Formula; Symmetry; Case; Method; Remark; Result; observed
delafossite AgTaN₂; -; -; r²SCAN; -; "crystal density 9.765 g/cm3; nearest-neighbor distance averaged over all atoms 2.098 Å; cell parameter a 3.142 Å; c 18.90 Å; average distance from the Ag site to its 2 nearest neighbors 2.098 Å"; a = 3.141, c = 18.81 Å (powder)
SnPbZrRuO6; Imm2; -; GGA-PBEsol; -; "crystal density 7.738 g/cm3; nearest-neighbor distance averaged over all atoms 2.086 Å; cell parameter a 5.714 Å; b lattice parameter 5.732 Å; c 8.049 Å; average distance from the Ru site to its 5 nearest neighbors 1.966 Å"; -
Al1 Ga1 Sr1; P6̄m2; -; GGA-PBEsol; -; "crystal density 3.921 g/cm3; nearest-neighbor distance averaged over all atoms 2.833 Å; cell parameter a 4.368 Å; c 4.724 Å; average distance from the Ga site to its 3 nearest neighbors 2.522 Å"; -
Co3 Ni1 Ru1; I4mm; -; GGA-PBE; -; "crystal density 9.537 g/cm3; nearest-neighbor distance averaged over all atoms 2.454 Å; cell parameter a 2.947 Å; c 13.49 Å; avg. 1NN shell distance (Co site) 2.612 Å"; -
In1 Si1; Fm3̄m; -; GGA-PBE; -; "crystal density 5.301 g/cm3; nearest-neighbor distance averaged over all atoms 2.818 Å; cell parameter a 5.637 Å; d_min(In–any atom) 2.818 Å"; -
lithium aluminium oxide; P3m1; -; r²SCAN; -; "crystal density 2.781 g/cm3; nearest-neighbor distance averaged over all atoms 1.767 Å; cell parameter a 3.044 Å; c 4.904 Å; average distance from the Li site to its 4 nearest neighbors 1.901 Å"; LiAlO2 (phase not stated): density 2.55 g/cm³
gallium(III) antimonide-I; -; -; GGA-PBEsol; doubtful; crystal density 5.573 g/cm3; density 5.614 g/cm³ (zincblende)
beta-quartz GeO2; P6222; -; GGA-PBE; -; "crystal density 3.390 g/cm3; cell parameter a 5.449 Å; c 5.979 Å"; GeO2 (amorphous): density 3.65 g/cm³ (293 K)
Al5As4Sb; Cm; -; GGA-PBEsol; -; "crystal density 3.835 g/cm3; nearest-neighbor distance averaged over all atoms 2.479 Å; cell parameter a 13.54 Å; b lattice parameter 4.087 Å; c 10.01 Å; angle between the a and c axes of the conventional cell 119.5 deg"; -
Fe7 Sn4; P6̄m2; -; GGA-PBE; -; "crystal density 8.352 g/cm3; nearest-neighbor distance averaged over all atoms 2.527 Å; cell parameter a 4.370 Å; c 10.41 Å; avg. 1NN shell distance (Sn site) 2.736 Å"; -
B1 N2 Sb1; P6̄m2; -; rev-vdW-DF2; -; "crystal density 4.502 g/cm3; nearest-neighbor distance averaged over all atoms 1.871 Å; cell parameter a 3.054 Å; c 22.00 Å; average distance from the Sb site to its 3 nearest neighbors 1.978 Å"; -
BeMg2O3; Imm2; -; GGA-PBE; -; "crystal density 2.837 g/cm3; nearest-neighbor distance averaged over all atoms 1.782 Å; cell parameter a 3.071 Å; b lattice parameter 9.236 Å; c 4.358 Å; average distance from the Mg site to its 4 nearest neighbors 1.973 Å"; -
Al5 As2 P1 Sb2; R3m; -; GGA-PBEsol; -; "crystal density 3.738 g/cm3; nearest-neighbor distance averaged over all atoms 2.479 Å; cell parameter a 4.122 Å; c 50.66 Å; average distance from the Al site to its 4 nearest neighbors 2.530 Å"; -
Ni1 Pt1 Sn2; P3̄m1; -; GGA-PBE; -; "crystal density 10.62 g/cm3; nearest-neighbor distance averaged over all atoms 2.654 Å; cell parameter a 4.097 Å; c 5.287 Å; average distance from the Ni site to its 8 nearest neighbors 2.659 Å"; -
Mg3CuO4; Pm-3m; +0.5% biaxial strain in the (001) plane; r²SCAN; -; "crystal density 4.489 g/cm3; nearest-neighbor distance averaged over all atoms 2.088 Å; minimum first-shell distance around Cu 2.088 Å; maximum first-shell Cu–neighbour separation r_max 2.107 Å; (001) out-of-plane strain -0.373 %"; -
lithium metaniobate; R3m; -; GGA-PBE; -; "crystal density 3.871 g/cm3; nearest-neighbor distance averaged over all atoms 1.899 Å; cell parameter a 5.554 Å; c 7.121 Å; average distance from the Li site to its 12 nearest neighbors 2.767 Å"; LiNbO3 (R3c): density 4.64 g/cm³ (298 K)
Mo1 Nb1 Ni1 W1; F4̄3m; -; GGA-PBE; -; "crystal density 11.72 g/cm3; nearest-neighbor distance averaged over all atoms 2.708 Å; cell parameter a 6.253 Å; average distance from the Nb site to its 8 nearest neighbors 2.708 Å"; -
As3 Ga4 N1; P3m1; -; GGA-PBEsol; -; "crystal density 5.440 g/cm3; nearest-neighbor distance averaged over all atoms 2.260 Å; cell parameter a 3.813 Å; c 12.55 Å; average distance from the N site to its 4 nearest neighbors 2.174 Å"; -
Fe2PdPtNi4; Pmm2; -; GGA-PBEsol; -; "crystal density 11.33 g/cm3; nearest-neighbor distance averaged over all atoms 2.503 Å; cell parameter a 3.610 Å; b lattice parameter 3.638 Å; c 7.231 Å; average distance from the Pd site to its 12 nearest neighbors 2.595 Å"; -
Ga1 La3 N4; Pm3̄m; -; GGA-PBEsol; -; "crystal density 6.764 g/cm3; nearest-neighbor distance averaged over all atoms 2.553 Å; cell parameter a 5.107 Å; average distance from the La site to its 6 nearest neighbors 2.553 Å"; -
Ba2 O6 Sn1 Ti1; P4/mmm; -; GGA-PBE; -; "crystal density 6.456 g/cm3; nearest-neighbor distance averaged over all atoms 2.190 Å; cell parameter a 4.110 Å; c 8.182 Å; average distance from the Ba site to its 12 nearest neighbors 2.902 Å"; -
CsCl-type VMn; -; ε_biax = -3% in the (001) plane; GGA-PBEsol; -; "crystal density 8.044 g/cm3; nearest-neighbor distance averaged over all atoms 2.423 Å; minimum first-shell distance around V 2.423 Å; maximum first-shell V–neighbour separation r_max 2.423 Å; (001) out-of-plane strain 1.717 %"; -
Ni2 Th1; P6/mmm; -; GGA-PBEsol; -; "crystal density 10.98 g/cm3; nearest-neighbor distance averaged over all atoms 2.558 Å; cell parameter a 4.060 Å; c 3.700 Å; average distance from the Ni site to its 3 nearest neighbors 2.344 Å"; a = 3.95, c = 3.83 Å (AlB2 type, X-ray diffraction)
ZrFe6Si6; P6/mmm; -; GGA-PBE; not the ground state; "crystal density 6.105 g/cm3; nearest-neighbor distance averaged over all atoms 2.423 Å; cell parameter a 4.901 Å; c 7.778 Å; average distance from the Zr site to its 20 nearest neighbors 2.996 Å"; -
Cl2 K1 Tl1; P3̄m1; -; GGA-PBEsol; -; "crystal density 4.189 g/cm3; nearest-neighbor distance averaged over all atoms 3.136 Å; cell parameter a 4.335 Å; c 7.656 Å; average distance from the Cl site to its 6 nearest neighbors 3.151 Å"; -
Al1 Bi1 Sb2 Te6; R3m; -; r2SCAN+D3(BJ); -; "crystal density 6.501 g/cm3; nearest-neighbor distance averaged over all atoms 2.967 Å; cell parameter a 4.224 Å; c 61.74 Å; average distance from the Al site to its 6 nearest neighbors 2.881 Å"; -
Cd3 Se2 Te1; P3m1; P3m1 site ordering, fraction of unlike pairs = 17%; r²SCAN; -; "crystal density 5.567 g/cm3; nearest-neighbor distance averaged over all atoms 2.697 Å; cell parameter a 4.442 Å; c 21.74 Å"; -
lithium metatantalate; Amm2; -; GGA-PBE; -; "crystal density 6.229 g/cm3; nearest-neighbor distance averaged over all atoms 1.907 Å; cell parameter a 3.924 Å; b lattice parameter 5.524 Å; c 5.802 Å; average distance from the Li site to its 12 nearest neighbors 2.799 Å"; LiTaO3 (R3c): density 7.454 g/cm³
Rb₂AgInCl₆ double perovskite; -; ε_biax = -1.5% in the (001) plane; r²SCAN; -; "crystal density 3.638 g/cm3; nearest-neighbor distance averaged over all atoms 2.747 Å; minimum first-shell distance around Rb 3.626 Å; maximum first-shell Rb–neighbour separation r_max 3.675 Å; (001) out-of-plane strain 1.231 %"; -
rocksalt potassium fluoride; -; +2% uniaxial deformation along [001]; GGA-PBEsol; -; "crystal density 2.544 g/cm3; nearest-neighbor distance averaged over all atoms 2.646 Å; minimum first-shell distance around K 2.646 Å; maximum first-shell K–neighbour separation r_max 2.708 Å; average transverse strain -0.332 %"; unstrained KF (Fm-3m): density 2.49 g/cm³ (293 K)
Ba1 Pb2 S6 Sr1; I4̄2m; -; GGA-PBEsol; -; "crystal density 4.945 g/cm3; nearest-neighbor distance averaged over all atoms 2.602 Å; cell parameter a 6.929 Å; c 11.63 Å; average distance from the Ba site to its 4 nearest neighbors 3.178 Å"; -
Be2 Mg1 P2; P3̄m1; -; r²SCAN; -; "crystal density 2.427 g/cm3; nearest-neighbor distance averaged over all atoms 2.300 Å; cell parameter a 3.644 Å; c 6.204 Å; average distance from the P site to its 4 nearest neighbors 2.211 Å"; a = 3.65, c = 6.222 Å (Guinier X-ray powder diffraction)